## RuNiPtGa in F-43m
SOGGA results
cell volume per atom: 13 Å³ per atom

## Sc2O3 in Pbca, +3.6% biaxial strain in the (100) plane
HSE06 results
cell volume per atom: 12 Å³ per atom
experiment: unstrained Sc2O3 (Ia-3): volume = 11.89 Å³/atom (296 K, diffraction)

## Ba<sub>2</sub>Fe<sub>2</sub>O<sub>5</sub> in #123, all spins aligned parallel
r2SCAN results
remark: doubtful
cell volume per atom: 14 Å³ per atom

## Sc2YAlN4 in P4mm
r2SCAN results
cell volume per atom: 12 Å³ per atom

## Ni<sub>3</sub>Fe<sub>2</sub>Co<sub>3</sub> in #6
PBEsol results
remark: doubtful: the run may have ended in a false, metastable or unconverged electronic or spin state
cell volume per atom: 10 Å³ per atom

## C<sub>10</sub>H<sub>18</sub>Br<sub>2</sub>Sb<sub>4</sub>Te<sub>2</sub>Sn in #2
rVV10 results
cell volume per atom: 16 Å³ per atom

## Ni2SiO4 in Fd-3m, +3% biaxial strain in the (001) plane
rigid-ion Morse (force field) results
cell volume per atom: 10 Å³ per atom
experiment: unstrained Ni2SiO4 (Fd-3m): volume = 9.30 Å³/atom (296 K, diffraction)

## Mg5Se4Te in R3m
r2SCAN results
cell volume per atom: 28 Å³ per atom

## AuPd4 in R-3m
r2SCAN results
cell volume per atom: 15 Å³ per atom

## Fe<sub>2</sub>NiSn<sub>3</sub> in #65
r2SCAN results
cell volume per atom: 18 Å³ per atom

## Na4ZnBi2 in R-3m
PBEsol results
cell volume per atom: 33 Å³ per atom

## Pt<sub>3</sub>TaTeSe<sub>7</sub> in #6
r²SCAN+D3(BJ) results
cell volume per atom: 23 Å³ per atom

## Ba4Ga in I4/m
PET-OMAD-S (machine-learned potential) results
cell volume per atom: 47 Å³ per atom

## Bi3RuFe2O9 in P-3m1
r2SCAN results
cell volume per atom: 12 Å³ per atom

## Cs<sub>2</sub>LiInCl<sub>6</sub> in #225
PBEsol results
cell volume per atom: 27 Å³ per atom
experiment: Cs2LiInCl6 (R-3m): volume = 28.02 Å³/atom (diffraction)

## Heusler MnCo<sub>2</sub>Si in #225, -1.2% (001) biaxial strain
PET-OMat-S (machine-learned potential) results
cell volume per atom: 11 Å³ per atom
experiment: unstrained MnCo2Si (Fm-3m): volume = 11.09 Å³/atom (diffraction)

## HfPtAu<sub>7</sub> in #44
SevenNet-0 (machine-learned potential) results
cell volume per atom: 18 Å³ per atom

## CaIr2In2 in I4/mmm
TPSS results
cell volume per atom: 22 Å³ per atom

## TaAg<sub>5</sub> in #12
PBEsol results
cell volume per atom: 17 Å³ per atom

## Hf<sub>2</sub>TiNi<sub>4</sub>Ge<sub>4</sub> in #71, -0.8% axial strain in the [010] direction
r2SCAN results
cell volume per atom: 14 Å³ per atom

## zinc blende WC
PBEsol results
cell volume per atom: 13 Å³ per atom
experiment: WC (P-6m2): volume = 10.38 Å³/atom (300 K, diffraction)

## PbTe in #194
r2SCAN results
cell volume per atom: 35 Å³ per atom
experiment: PbTe (Fm-3m): volume = 33.36 Å³/atom (120 K, diffraction)

## CsRbAgBi in #11
MS0 results
cell volume per atom: 43 Å³ per atom

## Rb<sub>2</sub>CuAgHfTe<sub>4</sub> in #21, pressurized to 4 GPa
PET-OMat-S (machine-learned potential) results
cell volume per atom: 30 Å³ per atom